Computed values

Task: estimate the HSE06 result for Sr4PSbICl (P2/m).
Answer: computed VBM–CBM gap 1.78 eV

Q: What does r²SCAN give for ordered In1.5Ga1.5NAs2 (Cm)?
A: The lattice constant a is 6.742 Å, the unit cell dimension b is 11.71 Å and the lattice constant c is 6.701 Å.

Task: estimate the PBEsol result for La4Ag2O (I4/mmm).
Answer: elastic stiffness coefficient c33 99.13 GPa, elastic stiffness coefficient c44 12.08 GPa, polycrystalline Poisson's ratio ν (Hill average) 0.363, speed of sound (longitudinal, polycrystalline) 3.591 km/s, polycrystalline transverse sound velocity 1.665 km/s and Debye temperature ΘD from the average sound velocity 187.5 K

Q: What does MACE-MPA-0 (machine-learned potential) give for ZrIn2 (I4_1/amd)?
A: The ΔHf is -0.28 eV per atom.
As measured, ZrIn2 (I41/amd) has a formation enthalpy of -114.6 kJ/mol, or -0.3959 eV/atom (298 K, drop solution calorimetry in liquid aluminium).

Q: What does LDA give for ZrPd7As2 (Fmmm)?
A: The near-Fermi-level density of states (DOS, window half-width ≈ 0.4 eV) is 0.434 states/eV per atom.

Task: estimate the r²SCAN result for Y4HfC4N (I4/m).
Answer: near-Fermi-level density of states (DOS, window half-width ≈ 0.4 eV) 0.580 states/eV per atom and ΔE_mix vs. I4/m Y4HfN5 and I4/m Y4HfC5 7.808 meV per atom

Q: What does HSE06 give for ScGe (I4_1/amd)?
A: The computed VBM–CBM gap is 0.00 eV.

Q: What does LDA give for a neutral Ga-site vacancy (site 3 of 3) in Ga3Al3NAs5 (Pm) (24 atoms per supercell, pure elements as reference) (remark: doubtful: it includes the strain energy of another functional's geometry)?
A: The formation energy is 3.27 eV.